Formula  Space group  Case  Method  Remark  Result  lab value
PdAl2 (111) surface  Fm-3m, no. 225  13.7-Å-thick slab  PBE  -  work function 4.21 eV  -
Hg2TeSe  P-4m2, no. 115  -  PET-MAD-S 1.6+D3(BJ) (machine-learned potential)  -  ω_max(Γ) of the simulation cell 162.7 cm-1; enthalpy of mixing ΔH_mix from the F-43m end members HgTe and HgSe 9.826 meV atom⁻¹  -
PtInAl  I-4m2  Ag substituting for Pt, under +3.6% of biaxial strain in the (001) plane, 25% Ag  PBEsol  -  near-Fermi-level density of states (DOS, window half-width ≈ 0.4 eV) 0.372 states/eV per atom  -
dibarium nitride  R-3m, no. 166  -  PBEsol  -  near-Fermi-level density of states (DOS, window half-width ≈ 0.2 eV) 0.664 states/eV per atom; average Fermi velocity 2.785 10⁵ m/s  -
NiCO3  R-3c  -  HSEsol  -  calculated largest eigenvalue gap in the neighborhood of the Fermi level 5.188 eV; calculated energy gap between occupied and unoccupied states 5.188 eV; largest single-site spin moment (m_max) 1.732 Bohr magnetons  ordered moment = 1.9 μB (for Ni, at 4.5 K, by neutron diffraction, on a powder)
Cu4Zn (110) surface  I4/m, no. 87  12.3-Å-thick slab  revPBE  -  near-Fermi-level density of states (DOS, window half-width ≈ 0.2 eV) 0.308 states/eV per atom  -
silicon dioxide (100) surface  P2_1, no. 4  13.1-Å-thick slab  PBEsol  -  calculated electronic band gap 1.61 eV  bulk SiO2 (amorphous, fused silica): band gap = 8.7 eV
Sc8P3I3  P-1, no. 2  Te at the I position (site 1 of 2), on 1 of 6 sublattice sites  r2SCAN  doubtful: it includes the strain energy of another functional's geometry  substitution energy -1.23 eV  -
SiGe  P-1, no. 2  B at the Si position (next to 1 Ge and 3 Si), on 1 of 16 sublattice sites  PBEsol  -  unit cell dimension a 3.877 Å; b 6.746 Å; lattice constant c 6.746 Å; mean distance between the dopant and its 4 nearest neighbours 2.079 Å; volume change per atom -2.893 %  -
2H-MoTe2  P63/mmc  sheet, 2 layers  PBE0@PBE  -  calculated minimum direct band gap 2.260 eV  bulk MoTe2 (P63/mmc): smallest direct gap = 1.06 eV (spectroscopic ellipsometry)
SrCaHfSnO6  I-4, no. 82  -  PBEsol  -  volume per atom 13.0 Å^3/atom  -
CsKY2Cd2N4  I-42m, no. 121  -  r2SCAN  -  volume per atom 23.8 Å^3/atom  -
tetragonal strontium tungstate  -  neutral O vacancy defect, 24-atom supercell, referenced to the pure elements  PBE  doubtful: it includes the strain energy of another functional's geometry  defect formation enthalpy ΔH_f 5.51 eV  -
Ga2PSb (11-20) surface  P3m1, no. 156  4.1-Å-thick slab  PBE  -  ionization potential 5.16 eV  -
TaVO5  Pnma  Ti substituting for V, 1 in 4  HSE06  doubtful  calculated largest eigenvalue gap in the neighborhood of the Fermi level 2.554 eV  -
NbWMo  Cmcm, no. 63  -  PET-OMat-S (machine-learned potential)  -  volume per atom 16.7 Å^3/atom  -
In2TeSe  R3m, no. 160  nanosheet, 3-layer  PBE+D3(BJ)  -  calculated minimum direct band gap 0.639 eV  -
Ni2Cu5 (100) surface  C2/m, no. 12  8.2-Å-thick slab  WC  doubtful: it includes the strain energy of another functional's geometry  surface energy 2.06 J m-2  -
Cu2SO4  Fddd  -  r2SCAN+D3(BJ)  -  calculated minimum direct band gap 1.647 eV  -
hexagonal diamond Si  P63/mmc  Sb substituting for Si, 1 in 36  PBE  -  calculated largest eigenvalue gap in the neighborhood of the Fermi level 0.430 eV; calculated energy gap between occupied and unoccupied states 0.000 eV  undoped Si (4-layer polytype, P63/mmc): band gap = 1.2 eV (optical transmission)
SnSiGe2  R3m  under +3% of biaxial strain in the (0001) plane ({111} on the underlying cubic axes)  PBEsol  -  near-Fermi-level density of states (DOS, window half-width ≈ 0.4 eV) 0.102 states/eV per atom  -
Na3Y3Se2S4  P-1, no. 2  -  SevenNet-0 (machine-learned potential)  -  ΔH_f -1.81 eV/atom  -
Y2Sc2InN5 (110) surface  I4/mmm, no. 139  4.7-Å-thick slab  r2SCAN+rVV10  -  ionization potential 3.45 eV  -
Ir3Pt  P63/mmc  (0001) surface, 6.7 Å film  rVV10  doubtful: it includes the strain energy of another functional's geometry  surface energy 1.90 J m-2  -